r²SCAN run on titanium ruthenium platinum silicide (TiRuPt₂Si₅) [P3m1], +0.75% [0001] uniaxial strain finished: electronic density of states near the Fermi level (within about 0.2 eV) = 0.331 states/eV per atom, strain energy = 0.452 meV per atom, uniaxial tensile stress (negative in compression) = 1.339 GPa
GGA-PBEsol run on B₂AsBi [R3m], lattice fixed to that of B₂AsSb finished: elastic stiffness constant C33 = 309.4 GPa, elastic stiffness constant C44 = 78.45 GPa, VRH Poisson's ratio = 0.240, longitudinal sound velocity v_l (polycrystalline) = 5.621 km/s, polycrystalline transverse sound velocity = 3.287 km/s, Θ_D (elastic) = 433.6 K
HSE run on ScSe4 [P4/mcc] finished: calculated band-gap energy = 0.00 eV
GGA-PBEsol run on Zn₇PbS₇Se [P3m1] finished: E_f = -0.71 eV/atom
non-SCC DFTB+LJ (tight binding) run on monoclinic benzene (C6H6) [P21/c], at 2 GPa finished: calculated band-gap energy = 5.42 eV
HSE run on magnesium scandium oxide (Mg₂Sc₂O₅) [P6₃/mmc], uniaxially strained by -4.5% along [1-100], zero transverse strain finished: calculated minimum direct band gap = 5.227 eV, strain energy = 21.18 meV per atom, uniaxial tensile stress (negative in compression) = -12.27 GPa
r²SCAN run on AlB2-type YSi₂, +1% [0001] uniaxial strain finished: electronic density of states near the Fermi level (within about 0.2 eV) = 0.550 states/eV per atom, mean Fermi speed = 7.403 10⁵ m/s, strain energy = 0.758 meV per atom, uniaxial tensile stress (negative in compression) = 1.224 GPa
r²SCAN run on yttrium scandium nitride (YScN₂) [C2/m] (remark: doubtful) finished: electron effective mass m* = 0.23 m_0
GGA-PBEsol run on tantalum vanadium oxide (TaVO₄) [Pmn2₁], lattice fixed to that of TaNbO₄ finished: electronic density of states near the Fermi level (within about 0.4 eV) = 0.368 states/eV per atom, spin polarisation near the Fermi level = 64.16 %, largest single-site spin moment (m_max) = 1.723 Bohr magnetons
r²SCAN run on vanadium gallium carbide (V₆Ga₂C) [I4/mmm], (100) in-plane biaxial strain of -1.5% (remark: doubtful: the cells may differ in a second way, such as a distortion that only some of them made, so their differences needn't come from the stated change) finished: strain component in the direction normal to (100) = 2.857 %
GGA-PBEsol run on Fe₅B₂Si [I4/mcm] finished: lattice parameter a = 5.465 angstrom, unit-cell parameter c = 10.17 angstrom, theoretical density = 7.194 g/cm3, mean nearest-neighbour distance = 2.092 angstrom, minimum distance from Fe to its nearest neighbors = 2.118 angstrom, maximum distance from Fe to its first-shell neighbors = 2.173 angstrom; vs measured: a = 5.556, c = 10.348 Å (tetragonal Cr5B3-type, X-ray powder diffraction)
HSE run on WSSe [Pm] finished: calculated minimum direct band gap = 1.711 eV; vs measured: WSSe (alloy, P63/mmc): optical gap = 1.77 eV (1 layer, micro-photoluminescence peak)
GGA-PBEsol run on CaTi2O4-type Fe₃O₄ (remark: not the ground state) finished: magnetic moment = 1.32 Bohr magnetons per atom; vs measured: Fe3O4 (magnetite): saturation moment per atom = 0.586 μB (saturation moment per formula unit, 0 K)
SevenNet-0 (machine-learned potential) run on Co4Si5 [I4/mmm] finished: elastic stiffness constant C44 = 85.38 GPa, VRH Poisson's ratio = 0.419, longitudinal sound velocity v_l (polycrystalline) = 6.597 km/s, polycrystalline transverse sound velocity = 2.469 km/s, Θ_D (elastic) = 377.6 K
r²SCAN run on ScIrCoGe [F-43m], at 15 GPa finished: electronic density of states near the Fermi level (within about 0.2 eV) = 0.268 states/eV per atom, mean Fermi speed = 5.342 10⁵ m/s, spin polarisation near the Fermi level = 88.74 %, largest single-site spin moment (m_max) = 1.201 Bohr magnetons
SCAN run on Ti3TaMg2C2 [P3m1] (remark: doubtful: it includes the strain energy of another functional's geometry) finished: E_f = -0.50 eV/atom
r²SCAN run on radium chromium sulfide (RaCrS₂) [P4/nmm] finished: elastic stiffness constant C13 = 19.73 GPa, elastic stiffness constant C33 = 99.51 GPa, elastic stiffness constant C44 = 17.68 GPa, largest single-site spin moment (m_max) = 3.523 Bohr magnetons, μ_orb of the most magnetic element = -0.021 Bohr magnetons, VRH Poisson's ratio = 0.281
GGA-PBEsol run on Pd12AuSn3 [P4/mmm] (remark: doubtful: the average over energy may be far from the value at the Fermi level itself, and can even change the other way) finished: electronic density of states near the Fermi level (within about 0.4 eV) = 0.730 states/eV per atom
MACE-MPA-0 (machine-learned potential) run on YGeNO₂ [I2₁2₁2₁] finished: bulk modulus B_0 = 175 GPa
r²SCAN run on barium lanthanum tantalum oxide (Ba₂LaTaO₆) [R-3] (remark: doubtful: the cell's symmetry or starting geometry may have kept it from a lower structure) finished: electron effective mass m* = 0.86 m_0
r²SCAN run on chalcopyrite GaCuSe₂, (110) in-plane biaxial strain of -1.6% finished: calculated minimum direct band gap = 0.646 eV; vs measured: unstrained GaCuSe2 (chalcopyrite, I-42d): band gap = 1.7 eV
DFT-LDA run on CrMnPd6 [P4/mmm], on the lattice of CrMnNi6 finished: calculated band-gap energy = 0.00 eV
LAK run on intermetallic Hf₄Pd₂AgAu₅ [I4mm], 40% unlike-species pairs, I4mm ordering finished: electronic density of states near the Fermi level (within about 0.4 eV) = 0.278 states/eV per atom
optB88-vdW run on L10 CoPt [P4/mmm], +1% uniaxial strain along [001] finished: magnetic moment = 1.09 Bohr magnetons per atom; vs measured: unstrained CoPt (P4/mmm): net moment = 1.2 μB/atom